Simulation summary

## Mg2Pd4In3 [P-3m1], Au substituting for Pd (14-fold site), 1 in 16
r²SCAN results
unit-cell parameter a: 4.575 angstrom
c lattice constant: 8.735 angstrom
average nearest-neighbor distance at the 14-coordinate dopant site: 3.086 angstrom
relative change in volume per atom: 0.789 %

## CsCl-type cobalt monosilicide, Nb replacing Co, 6.25% Nb
PBEsol+DMFT results
largest persistent d-electron local moment in the paramagnet: 0.367 μB
largest instantaneous d-shell magnetic moment: 1.669 μB

## SnGe7 [Imm2, #44]
GFN1-xTB (tight binding) results
electronic DOS in a window of about ±0.4 eV centered on the Fermi energy: 0.103 states/eV per atom

## CdMg5Te6 [Cm, #8]
SevenNet-l3i5+D3(BJ) (machine-learned potential) results
enthalpy of formation: -0.73 eV atom⁻¹

## NbAu2Zn3 [P4/mmm], (101) surface, 5.5 Å film
HSE results
electronic DOS in a window of about ±0.2 eV centered on the Fermi energy: 0.423 states/eV per atom

## Sc4PS4 [I4/m]
GGA-PBEsol results
minimum optical phonon frequency ω_min at the Γ point (imaginary modes negative): 136.6 cm-1

## Y2Rh3Sn5 [Cmc2_1, #36], Cd replacing Sn (site 2 of 5), 5% Cd
GGA-PBEsol results
electronic DOS in a window of about ±0.4 eV centered on the Fermi energy: 0.451 states/eV per atom

## La3Ir4P4 [Immm], Au substituting for Ir (4-fold site), 1 in 12
HSE results
electronic DOS in a window of about ±0.4 eV centered on the Fermi energy: 0.279 states/eV per atom

## CsCo2Se2 [I4/mmm, #139], I replacing Se, 1 in 10
HSE results
remark: doubtful: it includes the strain energy of another functional's geometry
ΔE_sub: 0.23 eV

## Ti5SbP2 [I4/mcm]
PET-MAD-S 1.6 (machine-learned potential) results
enthalpy of formation: -1.05 eV atom⁻¹

## Zr5TiPd10 [I4mm, #107]
GGA-PBEsol results
electronic DOS in a window of about ±0.4 eV centered on the Fermi energy: 0.628 states/eV per atom
highest Γ-point phonon frequency of the simulation cell: 235.6 cm-1

## Nb3TiC2Sn2 [P3m1], neutral C vacancy (next to 6 Nb), 32-atom cell, from the pure elements
HSE results
remark: doubtful: it includes the strain energy of another functional's geometry
defect formation enthalpy ΔHf: 2.32 eV

## V3Ag2 [I4/mmm, #139], Fe replacing vanadium (8-fold site), 1 in 15
MS-PBEl results
remark: doubtful: it includes the strain energy of another functional's geometry
ΔE_sub: 0.41 eV

## CsKSr2Bi2 [P4mm, #99]
WC results
calculated VBM–CBM gap: 0.53 eV

## Ti4Rh4AsP3 [P-43m, #215]
GGA-PBEsol results
mean atomic volume: 15.6 Å³ per atom

## K2B2S7 [P-1, #2], Sr replacing K, 1 in 8
BLYP+D3(BJ) results
remark: doubtful: it includes the strain energy of another functional's geometry
ΔE_sub: -0.98 eV

## Si2GeSn [Ama2], P substituting for Ge, 1 in 8
GGA-PBEsol results
ΔE_sub: 0.25 eV

## WMoAl2N4 [P3m1]
r2SCAN+SOC results
calculated VBM–CBM gap: 0.00 eV

## HgZn3S4(11-20) [P3m1, #156], 3.9 Å film
HISS results
VBM depth below vacuum: 7.02 eV

## ZrSn3SSe7 [P1], neutral S-on-Se antisite (site 1 of 7), 24-atom cell
DFT-LDA results
calculated energy of the lowest unoccupied state relative to the highest occupied state: 0.000 eV

## β-molybdenum digermanide
GGA-PBEsol results
enthalpy of formation: -0.24 eV atom⁻¹

## hafnium titanate (HfTiO4) [I4_1md, #109]
HSE results
bulk modulus: 229 GPa
measured: HfTiO4 (columbite-type (alpha-PbO2), disordered cations, Pbcn): bulk modulus 147 GPa (ceramic, 300 K, high-pressure x-ray diffraction)

## K2Li2PbO4 [C2/m, #12], neutral missing Li atom, 27-atom cell, from the pure elements
AM05 results
remark: doubtful: it includes the strain energy of another functional's geometry
defect formation enthalpy ΔHf: 4.13 eV

## BiSb3O2S4 [Cm, #8]
evGW0@PBEsol results
median optical transition energy: 4.284 eV

## GaAl3N4 [P-4m2, #115], Hg replacing Al (site 2 of 2), 1 in 24
DFT-LDA results
net spin magnetic moment per cell: 1.001 μB
largest single-site spin moment (m_max): 0.113 μB

## HfFe5 [F-43m, #216]
rVV10 results
remark: doubtful: it includes the strain energy of another functional's geometry
enthalpy of formation: -0.16 eV atom⁻¹

## CsSnBiI6 [P-31c, #163]
PET-OMAD-S+D3(BJ) (machine-learned potential) results
remark: doubtful: it relaxed to a cell whose proportions differ from the given one's by over 8%
enthalpy of formation: -1.02 eV atom⁻¹

## TaCo2Ni(0001) [R-3m, #166], 6.2 Å film
r²SCAN results
electronic DOS in a window of about ±0.2 eV centered on the Fermi energy: 0.681 states/eV per atom
spin polarization near the Fermi level: -67.82 %
largest single-site spin moment (m_max): 1.140 μB

## potassium manganese chloride (KMnCl3) [P4/mbm, #127], (101) facet, 8.1 Å film
SCAN+rVV10 results
remark: not the ground state
conduction band minimum below the vacuum level: 3.36 eV

## La5Si3O [P63/mcm], Cl substituting for O, 1 in 4
BLYP results
electronic DOS in a window of about ±0.4 eV centered on the Fermi energy: 0.719 states/eV per atom

## CaYNi2As2 [P-3m1], Na substituting for Ca, 1 in 4
PET-MAD-S 1.6 (machine-learned potential) results
ΔE_sub: 1.77 eV

## CdAlSbSe [R3m, #160]
GGA-PBEsol results
hole effective mass (harmonic mean over directions): 0.154 m0
VRH shear modulus G: 22.32 GPa
VRH Young's modulus: 58.56 GPa
elastic modulus C11: 85.99 GPa
elastic modulus C12: 35.68 GPa